First-principles data

* Ca₄Cd₃Ag in Im3̄m: HISS calculated E_g 0.00 eV
* Mg2HfGeO6 in R3: DFT (PBEsol) calculated E_g 4.02 eV
* Zr2ZnAl in Amm2: DFT (PBEsol) calculated E_g 0.00 eV
* ZnCdSn₂As₃Sb in P1: PBEsol+D3 calculated E_g 0.00 eV
* V₂O₃ in R3̄: HSE03 calculated E_g 0.00 eV; vs observed: V2O3 (phase not stated): band gap = 0.6 eV (approximate, insulating phase below about 150 K)
* Ga2Se5 in I4/m: HSE06 hybrid DFT calculated E_g 2.39 eV
* ordered PbS₀.₇₅Se₀.₂₅ in P2₁/m: N12-SX calculated E_g 1.01 eV
* (010) Ag₂HgGeSSe₃ surface in Cm, 16.6 Å slab: r2SCAN meta-GGA calculated E_g 0.88 eV
* Sc3PdAl3Si2 in P-62m: HSE06 hybrid DFT calculated E_g 0.00 eV
* Hf2VTe6 in C2/m, sheet, 2 layers: DFT (PBEsol) calculated E_g 0.00 eV
* Cs₂K₂CdP₂ in R3̄m: DFT-LDA calculated E_g 0.54 eV
* CsRbPdH₄ in I4̄m2: HISS calculated E_g 4.19 eV
* Ge3Si in Pmm2, (010) surface, 19.5 Å film, hydrogen-capped: HSE06 hybrid DFT calculated E_g 0.85 eV
* Ga₄NP₂Sb in Fmm2: GLLB-SC calculated E_g 1.60 eV
* Ir8Cu in I4/mmm, (110) surface, 11.4 Å film: DFT (PBEsol) calculated E_g 0.00 eV
* (110) LaAuIn surface in Pnma, 8.1 Å slab: r2SCAN+SOC calculated E_g 0.00 eV
* (101̄0) Ti₆PtTe₂ surface in P6̄2m, 6.2 Å slab: r2SCAN+SOC calculated E_g 0.00 eV
* NbMoWPt₂Si₆ in Cm: HSE12s calculated E_g 0.00 eV
* (110) Mn₃FeNi₂ surface in P4/mmm, 4.0 Å slab: DFT (PBEsol) calculated E_g 0.00 eV
* (010) Pt₅NiGe₃ surface in Amm2, 17.3 Å slab: TASK calculated E_g 0.00 eV
* SnZnSSe in R3m, ultrathin sheet, layer number N = 1: HSE06@PBE calculated E_g 2.43 eV
* Hf₂CuGa₂ in P4/mbm: HSE06 hybrid DFT calculated E_g 0.00 eV
* (101̄1) Ru₄Rh surface in P3̄m1, 9.3 Å slab: WC calculated E_g 0.00 eV
* (010) V₅Ru₆Zn surface in Cmmm, 12.6 Å slab: r2SCAN+SOC calculated E_g 0.00 eV
* MgTe in R-3m, sheet, 1 layer: HSE12 calculated E_g 4.01 eV; vs observed: bulk MgTe (F-43m): band gap = 3.6 eV
* Ag₆AsPO₆ in R3: HSE06@PBE calculated E_g 2.32 eV
* Ni2CuAl4 in R-3m, (11-20) surface, 6.1 Å film: rMS-RPBEl calculated E_g 0.00 eV
* AgCuGa₂Te₂Se₂ in C2: r2SCAN meta-GGA calculated E_g 0.58 eV
* MgNi₅ in Cmmm: WC calculated E_g 0.00 eV
* GaO in P41212: HSEsol calculated E_g 4.78 eV
* (100) ZrTiGe₂O₈ surface in Cmm2, 9.6 Å slab: DFT-LDA calculated E_g 1.04 eV
* anti-NiAs-type NbN: r2SCAN meta-GGA calculated E_g 0.00 eV; vs observed: NbN (Fm-3m): band gap = 0 eV (a metal, no gap)